First-principles data

Compound; Symmetry; Case; experimental value; Theory; Remark; Calculated band gap [eV]
rhombohedral CsSbCl6 (cesium hexachloroantimonate); No. 166; -; -; DFT-HSE06; -; 3.2
ZrPt2Se6; C2/m; -1.2% biaxial strain in the (001) plane; -; PBEsol0; -; 1.7
As3InS6; Cmc21; -; -; DFT-HSE06; -; 1.9
InGaB2As4; P1; -0.75% biaxial strain in the (001) plane; -; DFT-r2SCAN; -; 0.4
Co7Sn; Fm-3m; on the lattice of Pd7Sn; -; PBEsol+DMFT; -; 0.0
AuBiS2; R-3m; on the lattice of AgBiS2; -; DFT-r2SCAN; -; 0.0
CuO; R3m; +2.4% biaxial strain in the (0001) plane; -; DFT-r2SCAN; -; 0.0
rhombohedral Ge7S2SeTe4; No. 160; -; -; DFT-HSE06; -; 0.4
tetragonal Ca2Au5Al2; No. 123; -; -; SG4; -; 0.0
tetragonal Mo2CrPdN; No. 123; -; -; MN15-L; doubtful; 0.0
monoclinic CdHg3Mg4S2Se6; No. 8; uniaxial strain ∥ [010]: +2%, transverse dimensions constant; -; rSCAN; -; 0.6
orthorhombic Ti3MoCo2Si3; No. 38; (001) in-plane biaxial strain of +2%, no out-of-plane cell relaxation; -; DFT-r2SCAN; -; 0.0
tetragonal Mn2NiGaN; No. 123; -; -; r2SCAN-L; -; 0.0
In7AlSb8; Amm2; -3% uniaxial strain along [010]; -; DFT-HSE06; -; 0.4
tetragonal SrAgTeBr; No. 129; same cell size and shape as SrAgTeCl; -; r2SCAN0; -; 3.3
TaSi3C4; R3m; -; -; DFT-PBEsol; -; 0.0
LiH4PCO3; P21/c; +2.4% uniaxial strain along [010]; -; r2SCANh; -; 7.3
monoclinic ZnN6; No. 5; -3% biaxial strain parallel to (001); -; DFT-HSE06; -; 5.0
monoclinic Au2InPd7Sn2; No. 8; same cell size and shape as Au2AgPd7Sn2; -; HSE03+SOC; -; 0.0
Ta4Fe2NiPdSn4; I-4; -; -; DFT-HSE06; -; 0.8
tetragonal IrGa4Al; No. 140; -2.4% biaxial strain parallel to (001); -; N12; -; 0.0
MgNb2O6; P-31m; -; MgNb2O6 (Pbcn): optical gap 4.2 eV (single crystal, 15 K, optical absorption edge); evGW0@PBEsol; -; 5.1
Ti2WAl2; C2/m; -; -; rMS-RPBEl; -; 0.0
ScGe2SbTe5; P3m1; -; -; DFT-HSE06; -; 0.6
CuAlSe2; Pmm2; -; CuAlSe2 (I-42d): band gap 2.5 eV (optical absorption and thermoreflectance); DFT-HSE06; -; 1.9
NiIn5; I4/mcm; +1.5% biaxial strain in the (001) plane; -; N12; -; 0.0
rhombohedral Bi6O8Se; No. 148; -; -; GW (G0W0 from HSE06); -; 3.1
MgPt2; Fd-3m; on the lattice of MgNi2; -; DFT-HSE06; -; 0.0
C12H16Cl4N2O6Pt; P-1; -; -; HISS; -; 3.2
monoclinic C14H24Sn2; No. 12; same cell size and shape as C14H24Ge2; -; HISS; -; 6.0
tetragonal Ti4Ag3Au5; No. 107; -; -; DFT-PBEsol; -; 0.0
hexagonal CoN (cobalt mononitride); No. 186; -; -; MS-PBEl; -; 0.0